First-principles data

compound  symmetry  case  method  result  measured
Ge₂SiN₄  Cc  -  PBE  lattice parameter a 6.787 Å; lattice parameter b 9.525 Å; cell parameter along the c axis 5.834 Å  -
orthorhombic silicon disulfide  -  P_S center, 1 out of 24  PBE+D3(BJ)  lattice parameter a 5.276 Å; lattice parameter b 9.715 Å; cell parameter along the c axis 5.526 Å; average of the 2 shortest interatomic distances from the doping site 2.236 Å; per-atom volume change ΔV/V0 -0.413 %  -
C54 titanium digermanide  -  -  PBE  lattice parameter a 5.071 Å; lattice parameter b 8.661 Å; cell parameter along the c axis 8.832 Å; crystallographic density Dx 6.614 g/cm3; average nearest-neighbour interatomic distance 2.642 Å; smallest interatomic separation 2.642 Å  a = 8.618, b = 5.037, c = 8.796 Å (powder XRD, on the paper's own axes), density 6.69 g/cm³ (TiSi2 type, X-ray)
face-centered cubic silver  -  Mn_Ag center, 1 out of 27  PBEsol  lattice parameter a 4.047 Å; average of the 12 shortest interatomic distances from the doping site 2.844 Å; per-atom volume change ΔV/V0 -0.409 %  -
C1b MnPtSn  -  Ir_Pt center, 25% Ir substitution  PBEsol  lattice parameter a 6.110 Å; average of the 8 shortest interatomic distances from the doping site 2.621 Å; per-atom volume change ΔV/V0 -0.430 %  -
Pb₂SnS₂Te  I4mm  -  PBE  lattice parameter a 4.282 Å; cell parameter along the c axis 20.18 Å; crystallographic density Dx 6.508 g/cm3; average nearest-neighbour interatomic distance 2.855 Å; average distance between Te and its 5 nearest neighbours 3.195 Å  -
ordered Sc₀.₇₅In₀.₂₅N  I4/mmm  -  PBEsol  lattice parameter a 4.511 Å; cell parameter along the c axis 9.057 Å  -
TiO2  Fd-3m  Yb substituting for Ti, 25% Yb  PBE  lattice parameter a 8.696 Å; average of the 4 shortest interatomic distances from the doping site 2.076 Å; per-atom volume change ΔV/V0 11.17 %  -
Ge₂SbGaTe₅  P3m1  Br_Te center (next to 6 Ge), 20% Br substitution  rev-vdW-DF2  lattice parameter a 4.176 Å; cell parameter along the c axis 17.32 Å; average of the 6 shortest interatomic distances from the doping site 3.115 Å; per-atom volume change ΔV/V0 2.348 %  -
GaInSb2  P3m1  -  LDA  lattice parameter a 4.410 Å; cell parameter along the c axis 7.293 Å  -
rhombohedral gallium fluoride  -  Cd_Ga center, 1 out of 8  PBE  lattice parameter a 5.130 Å; cell parameter along the c axis 13.59 Å; average of the 6 shortest interatomic distances from the doping site 2.145 Å; per-atom volume change ΔV/V0 2.954 %  -
ilmenite TiFeO₃  -  -  r²SCAN  lattice parameter a 5.083 Å; cell parameter along the c axis 13.76 Å; crystallographic density Dx 4.909 g/cm3; average nearest-neighbour interatomic distance 1.932 Å; smallest interatomic separation 1.903 Å  a = 5.083, c = 14.04 Å (ilmenite), density 4.72 g/cm³ (ilmenite, from specific gravity)
cubic strontium titanate  -  Ga_Ti center, 1 out of 8  r²SCAN  lattice parameter a 3.907 Å; average of the 6 shortest interatomic distances from the doping site 1.978 Å; per-atom volume change ΔV/V0 0.009 %  -
ordered In₀.₇₅Ga₀.₂₅Te₀.₂₅Se₀.₇₅  P3m1  -  r²SCAN+D3(BJ)  lattice parameter a 4.026 Å; cell parameter along the c axis 17.09 Å  -
TaWSi₄  C2/m  Nb_W center, 16.7% Nb substitution  r²SCAN  lattice parameter a 8.629 Å; lattice parameter b 3.243 Å; cell parameter along the c axis 6.505 Å; average of the 10 shortest interatomic distances from the doping site 2.659 Å; per-atom volume change ΔV/V0 0.711 %  -
TaMoSe₄  P6̄m2  (0001) biaxial strain, ε∥ = -0.75%  PBE+D3(BJ)  lattice parameter a 3.328 Å; cell parameter along the c axis 12.71 Å  -
alpha-LiSiNO  -  -  PBE  lattice parameter a 5.235 Å; lattice parameter b 6.411 Å; cell parameter along the c axis 4.789 Å  a = 5.199, b = 6.389, c = 4.74 Å (on the paper's own axes)
rhombohedral bismuth ferrite  -  Cd_Bi center, 1 out of 6  PBE  lattice parameter a 5.567 Å; cell parameter along the c axis 13.89 Å; average of the 6 shortest interatomic distances from the doping site 2.390 Å; per-atom volume change ΔV/V0 -3.035 %  -
Hf₂Zr₂N₃  R3m  Nb_Hf center (6-fold site), 1 out of 8  PBE  lattice parameter a 3.220 Å; cell parameter along the c axis 31.81 Å; average of the 6 shortest interatomic distances from the doping site 2.264 Å; per-atom volume change ΔV/V0 -0.438 %  -
Ga₂AlPSb₂  P3m1  -  PBE  lattice parameter a 4.245 Å; cell parameter along the c axis 10.38 Å  -
rocksalt zinc oxide  -  Ga_Zn center, 1 out of 16  PBEsol  lattice parameter a 4.292 Å; average of the 6 shortest interatomic distances from the doping site 2.040 Å; per-atom volume change ΔV/V0 1.273 %  -
RuIrSi₂  P4/mmm  In_Ir center, 1 out of 8  r²SCAN  lattice parameter a 3.015 Å; cell parameter along the c axis 5.774 Å  -
wurtzite GaAs  P63mc  -  PBEsol  lattice parameter a 4.010 Å; cell parameter along the c axis 6.610 Å; crystallographic density Dx 5.218 g/cm3; average nearest-neighbour interatomic distance 2.461 Å; average distance between Ga and its 4 nearest neighbours 2.463 Å  a = 3.989, c = 6.564 Å (powder); GaAs (F-43m): density 5.3161 g/cm³ (298 K, given as specific gravity)
Ta₂VC₃  P3̄m1  -  r²SCAN  lattice parameter a 3.108 Å; cell parameter along the c axis 7.511 Å  -